{"compound": "MgZnTe2", "space_group": "P-4m2", "method": "r²SCAN+rVV10", "atomic volume [Å³/atom]": 30.7}
{"compound": "Ir4CuB2", "space_group": "C2/m", "method": "r²SCAN", "atomic volume [Å³/atom]": 12.0}
{"compound": "Pt₂Au₃Al₁₀", "space_group": "Immm", "method": "r²SCAN", "atomic volume [Å³/atom]": 17.8}
{"compound": "CuSiPS", "space_group": "Pmn2₁", "method": "r²SCAN", "atomic volume [Å³/atom]": 17.7}
{"compound": "LaIrI", "space_group": "P-3m1", "method": "r²SCAN+rVV10", "atomic volume [Å³/atom]": 31.8}
{"compound": "Th3O5Br2", "space_group": "C2/m", "method": "r²SCAN", "atomic volume [Å³/atom]": 22.4}
{"compound": "LaGeBi", "space_group": "Cmcm", "method": "GGA-PBE", "atomic volume [Å³/atom]": 28.9}
{"compound": "ScNiGa₅", "space_group": "P4/mmm", "method": "r²SCAN+rVV10", "atomic volume [Å³/atom]": 15.8}
{"compound": "CsBS₂", "space_group": "I4/mcm", "method": "r²SCAN+rVV10", "atomic volume [Å³/atom]": 32.0}
{"compound": "SrSnN₂", "space_group": "R-3m", "method": "HSE", "atomic volume [Å³/atom]": 14.2}
{"compound": "LiCaAlN2", "space_group": "P21/c", "method": "r²SCAN", "atomic volume [Å³/atom]": 11.4}
{"compound": "BaSb₃", "space_group": "Pm-3m", "method": "r²SCAN+rVV10", "atomic volume [Å³/atom]": 30.4}
{"compound": "Li2CdZnSb2", "space_group": "P-4m2", "method": "r²SCAN+rVV10", "atomic volume [Å³/atom]": 22.0}
{"compound": "ScAu₄", "space_group": "C2/c", "method": "r²SCAN", "atomic volume [Å³/atom]": 17.9}
{"compound": "ZrIn₃", "space_group": "I4/mmm", "method": "r²SCAN", "atomic volume [Å³/atom]": 22.3}
{"compound": "CaMgSn", "space_group": "P4/nmm", "method": "r²SCAN", "atomic volume [Å³/atom]": 27.5, "measured": "CaMgSn (Pnma): volume 26.68 Å³/atom (diffraction)"}
{"compound": "LaV₂B₆", "space_group": "Immm", "method": "GGA-PBE", "atomic volume [Å³/atom]": 10.1}
{"compound": "K2NaH3", "space_group": "P-3m1", "method": "r²SCAN+rVV10", "atomic volume [Å³/atom]": 19.1}
{"compound": "Ca₂BeAsP", "space_group": "Cmc2₁", "method": "HSE", "atomic volume [Å³/atom]": 22.1}
{"compound": "YSbF₆", "space_group": "Pm", "method": "r²SCAN", "atomic volume [Å³/atom]": 12.9}
{"compound": "I-Cu2MoS4", "space_group": "I-42m", "method": "r²SCAN+rVV10", "atomic volume [Å³/atom]": 20.8}
{"compound": "NaPtB", "space_group": "P-6m2", "method": "r²SCAN", "atomic volume [Å³/atom]": 16.8}
{"compound": "ThPo", "space_group": "P-6m2", "method": "GGA-PBEsol", "atomic volume [Å³/atom]": 32.2}
{"compound": "NiMnI₄", "space_group": "Imma", "method": "r²SCAN+U", "atomic volume [Å³/atom]": 33.1}
{"compound": "CuAl2Ge2As5", "space_group": "C2", "method": "r²SCAN+rVV10", "atomic volume [Å³/atom]": 22.1}
{"compound": "IrTe2", "space_group": "P-3m1", "method": "r²SCAN+rVV10", "atomic volume [Å³/atom]": 24.4, "measured": "IrTe2 (C2): volume 23.77 Å³/atom (100 K, diffraction)"}
{"compound": "TaRuSb", "space_group": "F-43m", "method": "r²SCAN", "atomic volume [Å³/atom]": 19.4}
{"compound": "Na₄ZnPCl₃", "space_group": "P6₃/mmc", "method": "r²SCAN+rVV10", "atomic volume [Å³/atom]": 21.1}
{"compound": "CaAg2Tl", "space_group": "Pmma", "method": "r²SCAN", "atomic volume [Å³/atom]": 23.6}
{"compound": "BiBrCl₂", "space_group": "Immm", "method": "r²SCAN+D4", "atomic volume [Å³/atom]": 32.1}
{"compound": "CaB₄O₇", "space_group": "R-3", "method": "r²SCAN+rVV10", "atomic volume [Å³/atom]": 10.1}
{"compound": "Hf₆PtAl₂", "space_group": "P-62m", "method": "r²SCAN", "atomic volume [Å³/atom]": 20.1}